Computed values

1. fcc Ru, Pd_Ru, on 1 of 27 sublattice sites: r2SCAN meta-GGA substitution energy 0.24 eV
2. orthorhombic HfPtZn (Cmcm): DFT (PBEsol) bulk modulus 176 GPa
3. monoclinic Mg2CdZnSe4(0 1 0) surface (Cm), film 6.3 angstroms in thickness: HSE06 hybrid DFT electron affinity 3.30 eV
4. orthorhombic VCo2NiSi5(1 0 0) surface (Imm2), film 5.6 angstroms in thickness: SevenNet-0 (machine-learned potential) surface energy 1.39 J/m2
5. RbBa2TaO5 (Immm), (100) surface, 6.1 Å film: r2SCAN meta-GGA surface energy 0.82 J/m2
6. rock-salt GaTe(0 0 1) surface (Fm-3m), film 8.7 angstroms in thickness: HSE06 hybrid DFT (remark: doubtful: it includes the strain energy of another functional's geometry) surface energy 0.21 J/m2
7. orthorhombic Sc2S3 (Fddd), Ga_Sc (site 2 of 2), on 1 of 16 sublattice sites: r²SCAN+rVV10 substitution energy 4.55 eV
8. tetragonal Zn2SiO4 (I-42d), In_Zn, on 1 of 12 sublattice sites: PET-OMat-S (machine-learned potential) substitution energy 1.19 eV
9. tetragonal MgPd2Zn (P4/mmm): DFT-LDA (remark: doubtful: it includes the strain energy of another functional's geometry) formation energy -0.65 eV/atom
10. CuMoO4-III (P-1), (100) surface, 13.9 Å film: TM (remark: not the ground state) largest spin moment on one atom 0.615 μB
11. alpha-Zn3V2O8, Ag_V, on 1 of 4 sublattice sites: revPBE0 (remark: doubtful: it relaxed to a cell whose proportions differ from the given one's by over 8%) theoretical widest gap near the Fermi level 1.935 eV, theoretical gap between filled and empty levels 1.935 eV, net spin moment of the cell 4 μB, largest spin moment on one atom 1.047 μB; vs measured: undoped Zn3V2O8 (Cmce): band gap 2.96 eV (powder, UV-vis absorption edge with integrating sphere)
12. monoclinic La2NiAu2(0 1 0) surface (C2/m), film 4.0 angstroms in thickness: HSE06 hybrid DFT work function 2.50 eV
13. orthorhombic Ta2W2MoSi10 (Fmm2), Mo_Ta⁰ (site 1 of 2), 45-atom supercell: HSE06 hybrid DFT density of states within about 0.4 eV of the Fermi level 0.184 states/eV per atom
14. MnFeCo3Ni3 (C2/m): HSE06 hybrid DFT density of states within about 0.4 eV of the Fermi level 0.231 states/eV per atom, spin polarisation near the Fermi level -13.65 %, largest spin moment on one atom 3.759 μB
15. orthorhombic AuCu3In(0 0 1) surface (Imma), film 12.7 angstroms in thickness: DFT (PBEsol) work function 4.35 eV
16. SrAg5Se4 (Immm): r2SCAN meta-GGA lattice constant a 4.242 Å, lattice constant b 7.865 Å, lattice constant c 14.48 Å, density 6.481 g/cm³, mean distance to the nearest neighbour 2.710 Å, shortest distance between two atoms 2.653 Å
17. trigonal In4Al2P3As3 (P3m1), In_P⁰ (site 1 of 3), 48-atom supercell: DFT (PBEsol) (remark: doubtful) net spin moment of the cell 0.213 μB, largest spin moment on one atom 0.025 μB
18. Cs4IrO4 (C2/m): DFT (PBEsol) formation energy -1.24 eV/atom
19. rhombohedral Pb6SnTe7 (R-3), Bi_Te (next to 5 Pb and 1 Sn), on 1 of 14 sublattice sites: HSE06 hybrid DFT theoretical gap between filled and empty levels 0.000 eV
20. monoclinic V2Mo2S4Te3Se (Pm): vdW-DF-cx (remark: doubtful: it includes the strain energy of another functional's geometry) energy of mixing from VMoS2Te2 and VMoS2Se2 in the R3m structure 3.703 meV/atom
21. Cs2SeCl6 (Fm-3m), (110) surface, 7.3 Å film: HSE06 hybrid DFT ionization energy 7.21 eV
22. Ag3CuCl4 (I-42m): RS-DDH theoretical widest gap near the Fermi level 2.333 eV, theoretical gap between filled and empty levels 2.333 eV
23. orthorhombic ZrSnSe4 (Cmc21), 2D form, 1-layer slab: PET-MAD-S 1.6+D3(BJ) (machine-learned potential) cleavage energy 0.32 J/m2
24. tetragonal CePtSi(1 0 0) surface (I41md), film 6.1 angstroms in thickness: r2SCAN meta-GGA mean distance to the nearest neighbour 2.576 Å, distance between the film's outermost nuclei 4.391 Å, shortest distance between two atoms 2.363 Å
25. monoclinic LaGa3(0 0 1) surface (C2/m), film 13.9 angstroms in thickness: DFT-LDA density of states within about 0.2 eV of the Fermi level 0.371 states/eV per atom
26. monoclinic LuBiO4 (C2/c), N_O (3-fold site), on 1 of 16 sublattice sites: HSE06 hybrid DFT theoretical gap between filled and empty levels 1.713 eV, net spin moment of the cell 1 μB, largest spin moment on one atom 0.768 μB
27. Ca2RhIr3Sn4 (P-4m2), neutral Ir vacancy (4-fold site), 30-atom cell: AM05 density of states within about 0.4 eV of the Fermi level 0.519 states/eV per atom
28. monoclinic Sr4P2ClBr (P2/m): DFT-LDA theoretical band gap 1.41 eV
29. orthorhombic ZrMoSi (Pnma), W_Mo, 25% W doping: rSCAN density of states within about 0.4 eV of the Fermi level 0.427 states/eV per atom
30. cubic Ti2CoCu(1 1 0) surface (Fm-3m), film 4.2 angstroms in thickness: r2SCAN meta-GGA surface energy 1.73 J/m2
31. In8MgSe7 (Cm), middle pair: DFT-LDA theoretical gap between filled and empty levels 0.000 eV
32. tetragonal Ga5Al2PAs6 (I-4m2), Te_As (site 2 of 3), on 1 of 12 sublattice sites: SOGGA (remark: doubtful: it includes the strain energy of another functional's geometry) substitution energy 1.08 eV